Task: estimate the DFT-r2SCAN result for rock-salt ZrC (Fm-3m).
Answer: V/N 13 Å³/atom
In experiments on it, the volume is 12.98 Å³/atom (298 K, diffraction).

Q: What does DFT-r2SCAN give for the ZnBeS$_2$(102) surface (I$\bar{4}$2d)?
A: The VBM depth below vacuum is 6.6 eV.

Q: What does DFT-r2SCAN give for ordered Ta$_{0.5}$Nb$_{0.5}$ (Pm$\bar{3}$m)?
A: The enthalpy of formation is 0.0 eV/atom.

Q: What does the study of a defect in DD-RSH-CAM (with r2SCAN's lattice and size correction) give for a Zn antisite on the Se site (Zn$_{\mathrm{Se}}$) in Zn$_3$SeS$_2$ (Cc)?
A: The DD-RSH-CAM donor ionization energy is 1.49 eV, the DD-RSH-CAM acceptor transition level of the defect relative to the valence band maximum is 3.08 eV and the deepest defect level from the nearest band edge (DD-RSH-CAM) is 1.55 eV.

Q: What does r2SCAN+rVV10 give for ReCd$_{11}$As$_{24}$ (P2)?
A: The V/N is 24 Å³/atom.

Task: estimate the r2SCAN+U result for Zn16TiW7O32 (C2).
Answer: enthalpy of formation -1.8 eV/atom

Task: estimate the DFT-HSE06 result for Ba$_2$P$_2$S$_5$ (Pca2$_1$).
Answer: calculated energy gap 2.3 eV

Q: What does DFT-r2SCAN give for Cs$_2$Bi$_4$Se$_7$ (P2$_1$/m)?
A: The V/N is 34 Å³/atom.